Simulation summary

Within DFT (PBE), a (0001)-oriented slab of vanadium disilicide (roughly 8 Å in thickness, outermost V sites occupied by Nb) (remark: doubtful) is found to have a work function φ of 3.69 eV.
The (110) surface of CoNiIn2 (space group P4/mmm) (4.3 Å film) was studied in DFT-LDA, where its work function φ equals 4.62 eV.
Within rVV10, the (0001) surface plane of hexagonal PtIr3 (space group P63/mmc) (9.0 Å slab) is found to have a work function φ of 5.73 eV.
The (101) surface plane of ThCr2Si2-type barium iron arsenide (3.8 Å slab) was studied in DFT (PBE) (remark: doubtful), where its work function φ equals 4.23 eV. Experiment gives BaFe2As2 (122-type iron arsenide, I4/mmm) a work function of 1.8 eV ((001) face, photoemission spectroscopy).